DFT results

STe2 (space group Fmmm, #69) was studied in vdW-DF3-opt2, where its bulk elastic modulus equals 52 GPa. Ca2GeO4 (space group Fddd, #70) was studied in GGA-PBEsol, where its bulk elastic modulus equals 98 GPa. Within GGA-PBEsol, hexagonal MgB2 is found to have a bulk elastic modulus of 153 GPa. Experiment gives it a bulk modulus of 151 GPa (X-ray powder diffraction in diamond anvil cell). YbPdAg4 (space group F-43m) was studied in GGA-PBEsol, where its bulk elastic modulus equals 103 GPa.